DFT results

We ran r2SCAN+rVV10 on the Co_Bi defect in GeBi2Te4 (R-3m, No. 166) (1/8 substitution) and found that its calculated maximum gap around the Fermi energy is 0.561 eV and its calculated HOMO-LUMO gap is 0.561 eV. In the lab, undoped GeBi2Te4 (R-3m) shows a band gap of 0.18 eV. We ran HSE06 on the neutral Vac_Mg defect (site 3 of 3) in Mg6VZnO8 (P4/mmm, No. 123) (32-site supercell) and found that its calculated maximum gap around the Fermi energy is 2.753 eV, its calculated HOMO-LUMO gap is 2.753 eV, its total magnetic moment per cell is 4 μB and its highest spin moment of any atom is 1.617 μB. We ran DD-RSH-CAM on the Br_O defect (site 4 of 4) in BaH2I2O7 (C2/c, No. 15) (1/14 substitution) (remark: doubtful: a missing or small moment may come from starting with too little spin, or none) and found that its calculated maximum gap around the Fermi energy is 2.962 eV, its calculated HOMO-LUMO gap is 0.000 eV, its total magnetic moment per cell is 0.000 μB and its highest spin moment of any atom is 0.000 μB. When the Ga_Te defect in a sheet of TeSe2 (1/16 substitution) is calculated with HSE06, the calculated maximum gap around the Fermi energy is 0.955 eV and the calculated HOMO-LUMO gap is 0.000 eV. When Si substituting for As (next to 4 Al) in GaAl2As3 (P63mc) (1 in 24) is calculated with HSE06, the calculated maximum gap around the Fermi energy is 1.558 eV and the calculated HOMO-LUMO gap is 0.000 eV. When the Sc_In defect in delafossite silver indium oxide (R-3m, No. 166) (1/7 substitution) is calculated with GW (G0W0 from r2SCAN), the calculated maximum gap around the Fermi energy is 2.058 eV and the calculated HOMO-LUMO gap is 2.058 eV. In experiments on undoped AgInO2 (3-layer polytype, R-3m), the band gap is 2.05 eV (powder, diffuse reflectance). When the Bi_Sb defect in La3Au3Sb4 (I-43d, No. 220) (1/16 substitution) is calculated with optB88-vdW, the calculated maximum gap around the Fermi energy is 0.627 eV and the calculated HOMO-LUMO gap is 0.627 eV. Experiment gives undoped La3Au3Sb4 (I-43d) a band gap of 0.15 eV (polycrystal, optical reflectivity). When the Te_S defect (next to 3 Ga) in Ga7AlSe6S2 (P3m1, No. 156) (1/6 substitution) is calculated with TASK, the calculated maximum gap around the Fermi energy is 1.984 eV and the calculated HOMO-LUMO gap is 1.984 eV. When a neutral Se vacancy (site 8 of 8) in Cd5Zn3Se8 (Cm) (32-atom cell) is calculated with HSE06, the calculated maximum gap around the Fermi energy is 1.782 eV and the calculated HOMO-LUMO gap is 1.782 eV. When the neutral V_O defect in Rb2Cd2OSe2 (C2/m, No. 12) (28-site supercell) is calculated with CAM-B3LYP, the calculated maximum gap around the Fermi energy is 4.873 eV and the calculated HOMO-LUMO gap is 4.873 eV. We ran HSE06 on the neutral As_Ga defect (site 4 of 4) in Ga8PAs7 (Cmm2, No. 35) (32-site supercell) and found that its calculated maximum gap around the Fermi energy is 0.787 eV and its calculated HOMO-LUMO gap is 0.787 eV. When a neutral Li vacancy in LiLuNiGe (F-43m) (32-atom cell) is calculated with HSE06, the calculated maximum gap around the Fermi energy is 0.516 eV and the calculated HOMO-LUMO gap is 0.000 eV. We ran PBEsol on the Na_Li defect in Cs2LiPO4 (Cmc2_1, No. 36) (1/4 substitution) and found that its calculated maximum gap around the Fermi energy is 4.514 eV and its calculated HOMO-LUMO gap is 4.514 eV. We ran vdW-DF2 on the neutral V_Cs defect in Cs2KIrH6 (Fm-3m, No. 225) (40-site supercell) and found that its calculated maximum gap around the Fermi energy is 2.479 eV and its calculated HOMO-LUMO gap is 0.000 eV. When the S_O defect (site 1 of 3) in Sr2SnO4 (strontium orthostannate) (P4_2/ncm, No. 138) (1/16 substitution) is calculated with DSH, the calculated maximum gap around the Fermi energy is 4.894 eV and the calculated HOMO-LUMO gap is 4.894 eV. Experiment gives undoped Sr2SnO4 (Cmce) an optical gap of 4.6 eV (roughly, at an unstated temperature, by optical absorption). When the In_Cd defect (site 2 of 3) in Cd3Zn4Te7 (R3m, No. 160) (1/9 substitution) is calculated with HSE06, the calculated maximum gap around the Fermi energy is 1.278 eV and the calculated HOMO-LUMO gap is 0.000 eV. When zinc metagermanate ilmenite is calculated with DD-r2SCANH, the calculated maximum gap around the Fermi energy is 5.617 eV and the calculated HOMO-LUMO gap is 5.617 eV. When As substituting for Se (site 1 of 7) in In5Ga3TeSe7 (Pm) (14.3% As) is calculated with r2SCAN+D3(BJ), the calculated maximum gap around the Fermi energy is 0.496 eV and the calculated HOMO-LUMO gap is 0.000 eV. We ran DD-r2SCANH on MgCd5Te6 (P-4m2) and found that its calculated maximum gap around the Fermi energy is 2.117 eV and its calculated HOMO-LUMO gap is 2.117 eV. We ran vdW-DF3-opt1 on In2Te3 (I41md) and found that its calculated maximum gap around the Fermi energy is 1.152 eV and its calculated HOMO-LUMO gap is 1.152 eV. Measurements on In2Te3 (β, F-43m) find a band gap of 1.02 eV (300 K, indirect, optical). When the Li_Ge defect (3-fold site) in a sheet of Ge2SeTe (12.5% Li substitution) is calculated with HSE06, the calculated maximum gap around the Fermi energy is 0.693 eV and the calculated HOMO-LUMO gap is 0.000 eV. We ran HSE06 on In substituting for Ga (site 1 of 4) in Ga6P5Sb (Cm) (1 in 18) and found that its calculated maximum gap around the Fermi energy is 1.156 eV and its calculated HOMO-LUMO gap is 1.156 eV. We ran evGW@r2SCAN on a neutral Mo vacancy (site 4 of 4) in Mo2SSe3 (Pmm2) (48-atom cell) (remark: doubtful) and found that its calculated maximum gap around the Fermi energy is 0.508 eV and its calculated HOMO-LUMO gap is 0.508 eV. We ran HSE06 on the Na_Cd defect in CdAl2SnO6 (R3, No. 146) (1/7 substitution) and found that its calculated maximum gap around the Fermi energy is 3.844 eV, its calculated HOMO-LUMO gap is 0.000 eV and its highest spin moment of any atom is 0.040 μB.